Simulation summary

ordered InP0.6As0.4 (No. 5) by HSE06 => computed band-gap energy 1.0 eV; vs experimental value: InP0.6As0.4 (alloy, F-43m): band gap = 0.93 eV (film, 4 K, photoluminescence)
Ti3CoS6 (No. 148) by r2SCAN => V/N 16 Å^3/atom
carbon ditelluride (No. 62) by r2SCAN+rVV10 => electron band mass 0.80 mₑ
rock salt niobium carbide, under biaxial strain of -1.6% in the (110) plane by WC => electronic density of states near the Fermi level (within about 0.2 eV) 0.361 states/eV per atom, ⟨v_F⟩ 8.094 10⁵ m/s
BeCaO2 (No. 122) by PBEsol => m_h* (harmonic average over directions) 1.278 mₑ
Ga3Te2Se2 (No. 12) by r2SCAN => density 6.095 g cm⁻³, mean nearest-neighbor separation 2.610 Å, cell parameter a 12.83 Å, unit-cell parameter b 3.905 Å, c-axis length 6.839 Å, cell angle beta (conventional cell) 98.33 deg
BaAl2HfO6 (No. 148) by r2SCAN => density 5.418 g cm⁻³, mean nearest-neighbor separation 1.989 Å, cell parameter a 5.119 Å, c-axis length 18.87 Å, mean bond length between the Al site and its 3 nearest neighbours 1.890 Å
Sr2PtAuGa12 (No. 139), under biaxial strain of +3% in the (100) plane by HSE06 => electronic density of states near the Fermi level (within about 0.4 eV) 0.256 states/eV per atom, strain-induced change in total energy 12.61 meV/atom, average in-plane stress (tensile positive) 3.245 GPa
VPt2Se3Te3 (No. 8) by LDA => electronic density of states near the Fermi level (within about 0.2 eV) 0.573 states/eV per atom, electron spin polarization in an energy window around E_F 62.29 %, maximum local spin moment 1.732 μB
LaNi2Ge (No. 63), under biaxial strain of +1.6% in the (001) plane, other dimensions fixed by HSE06 => electronic density of states near the Fermi level (within about 0.2 eV) 0.533 states/eV per atom
Hf7Mn2 (No. 12) by r2SCAN => density 13.02 g cm⁻³, mean nearest-neighbor separation 2.690 Å, cell parameter a 10.89 Å, unit-cell parameter b 3.243 Å, c-axis length 10.40 Å, cell angle beta (conventional cell) 109.2 deg
cadmium silicon arsenide (No. 40) by r2SCAN => computed band-gap energy 0.0 eV; vs experimental value: CdSiAs2 (I-42d): band gap = 1.6 eV
PbMgZnSe3 (No. 156) by TASK => m_h* (harmonic average over directions) 0.782 mₑ
Lu3ScGe4 (No. 8), under biaxial strain of +2% in the (010) plane by HSE12 => computed band-gap energy 0.0 eV
uranium borocarbide (No. 63) by PBEsol => electronic density of states near the Fermi level (within about 0.2 eV) 1.126 states/eV per atom
FeCo3Zn4 (P4/mmm) by PBEsol => magnetic moment per atom 0.7 μ_B/atom